First-principles data

Cs2H2SSe (P-1) by r2SCAN+D3(BJ) (remark: doubtful) => hole effective mass (harmonic mean over directions) 1.198 m_e
(101)-oriented Ba5Sr4Mg surface (P4/mmm), 8.6 Å thin film by DFT (r2SCAN) => surface energy 0.42 J/m²
BaNi3 (P63/mmc), Y_Ba defect, 1 in every 8 substituted by DFT (PBEsol) => ΔE_sub -0.42 eV
CoNi3Cu2Al6 (P4mm) by DFT (PBEsol) => mean density of states in a window of roughly ±0.4 eV centred on E_F 0.351 states/eV per atom, spin polarization P close to the Fermi level 3.52 %, maximum local spin moment 0.376 Bohr magnetons
CaRu2O6 (P-31m), (11-20) surface, 10.4 Å film by SCAN+rVV10 => conduction band minimum below the vacuum level 5.16 eV
(010)-oriented Hf3Rh2PdGaAl2 surface (Amm2), 12.4 Å thin film by PET-MAD-S 1.6 (machine-learned potential) => surface energy 2.28 J/m²
SrIn2P2 (R-3m) by DFT (PBEsol) => calculated widest gap in the density of states around E_F 0.238 eV, calculated occupied-unoccupied gap 0.238 eV
Ru3Co6Cu5 (P3m1), Au_Ru defect (site 2 of 3), with 11.1% gold by DFT (PBEsol) => cell length a 2.562 Å, cell parameter along the c axis 28.59 Å, doped-site bond distance d_avg, averaged over the 12 nearest neighbours 2.614 Å, change in average atomic volume 0.780 %
Ta2WTiC4, (100)-oriented slab, t ≈ 9 Å, outermost Ti atoms replaced with Hf by DFT (PBEsol) => electron work function 3.58 eV
(101)-oriented MnFe2Ni3 surface (P4/mmm), 4.8 Å thin film by DFT (r2SCAN) (remark: doubtful: it includes the strain energy of another functional's geometry) => surface energy 2.28 J/m²
ZrTiW2Si8 (C222), neutral W vacancy, 24-atom cell by DFT (r2SCAN) => average outward relaxation of the first-neighbor shell around the defect -0.022 Å, largest displacement of a host atom 0.220 Å
Ag2In2Se3Te (C2), Zn substituting for In, 1 in 8 by DFT (PBEsol) => ΔE_sub 0.41 eV
V3RuNi3Si5 (R3m), Nb substituting for V (site 2 of 3), 1 in 9 by DFT (PBEsol) => mean density of states in a window of roughly ±0.4 eV centred on E_F 0.639 states/eV per atom, net spin magnetisation per cell 0.000 Bohr magnetons, maximum local spin moment 0.000 Bohr magnetons
(110)-oriented ScZrRh2 surface (Fm-3m), 11.4 Å thin film by hybrid DFT (HSE06) => mean density of states in a window of roughly ±0.2 eV centred on E_F 0.384 states/eV per atom
V2MoFe (Fm-3m) by DFT (r2SCAN) => cell length a 5.902 Å, mass per unit volume 8.196 g/cc, mean distance to the closest neighbouring atom 2.556 Å, shortest interatomic distance d_min 2.556 Å
zircon dysprosium vanadate by DFT (r2SCAN) => calculated band gap 0.69 eV [experimental value: band gap = 3.65 eV (powder, diffuse reflectance)]
Mn2Hg5 (P4/mbm) by DFT-LDA => mean density of states in a window of roughly ±0.4 eV centred on E_F 0.723 states/eV per atom, spin polarization P close to the Fermi level -55.25 %, maximum local spin moment 3.792 Bohr magnetons [experimental value: ordered moment = 4.5 μB (tetragonal, for Mn, 4.2 K)]
BaScP2O8 (P-3m1), neutral Li_i defect, cell size N_atoms = 36 by r2SCAN+SOC => mean density of states in a window of roughly ±0.4 eV centred on E_F 0.630 states/eV per atom
Cu3Pt2Ag4 (Fmm2) by MACE-MPA-0 (machine-learned potential) => shear modulus (VRH average) 36.60 GPa, aggregate Young's modulus Y (VRH) 99.25 GPa, ω_max(Γ) of the simulation cell 172.2 cm-1, mixing energy relative to Pt5Ag4 and Cu5Ag4 in the I4/mmm structure -48.41 meV/atom, ν_H 0.356, aggregate compressional wave velocity V_P 3.692 km s⁻¹
fluorite-type PtSn2 (Fm-3m), Ti_Sn defect, 1 in every 16 substituted by MACE-MPA-0 (machine-learned potential) => ΔE_sub -0.75 eV
(100)-oriented MoRuGe4 surface (P21/m), 12.6 Å thin film by DFT (PBEsol) => surface energy 1.38 J/m²
Ta4In (C2/m) by hybrid DFT (HSE06) (remark: doubtful: it includes the strain energy of another functional's geometry) => formation energy per atom 0.03 eV atom⁻¹
Y4IrSi7 (P-6m2), middle one of the dopant pairs by HSE03 (remark: doubtful) => mean density of states in a window of roughly ±0.4 eV centred on E_F 0.310 states/eV per atom
(10-10)-oriented Ti6SnSb2 surface (P-62m), 6.2 Å thin film by PET-OMAD-S (machine-learned potential) => surface energy 1.57 J/m²
(100)-oriented NbPt6Ni2 surface (C2/m), 22.0 Å thin film by DFT (r2SCAN) => electron work function 5.08 eV
PdGa5 (I4/mcm) by r2SCAN+rVV10 (remark: doubtful) => mean density of states in a window of roughly ±0.4 eV centred on E_F 0.216 states/eV per atom
NaH3N2C2O3 (P21/m), F substituting for O (site 1 of 3), 1 in 12 by DFT-LDA => net spin magnetisation per cell 1 Bohr magnetons, maximum local spin moment 0.549 Bohr magnetons
WC-type molybdenum monocarbide, Pt_Mo defect, 1 in every 18 substituted by PBEsol+DMFT => largest paramagnetic-state d-shell local moment at long times 0.109 Bohr magnetons, largest instantaneous d-electron local moment 1.710 Bohr magnetons
ZrCu3 (C2/m), neutral Cu vacancy (site 2 of 3), 36-atom cell by DFT (PBEsol) => mean density of states in a window of roughly ±0.4 eV centred on E_F 0.887 states/eV per atom
(100)-oriented Cd2ZnS3 surface (Pmn21), 8.0 Å thin film by HSE03 => calculated direct band gap 2.708 eV
PbSnTe2 (Amm2), 2D sheet, layer number N = 1 by DFT-LDA (remark: doubtful) => conduction band minimum below the vacuum level 3.45 eV
Sr4Mg3Zn2 (C2/m) by PET-OMat-S (machine-learned potential) => bulk modulus B_0 20 GPa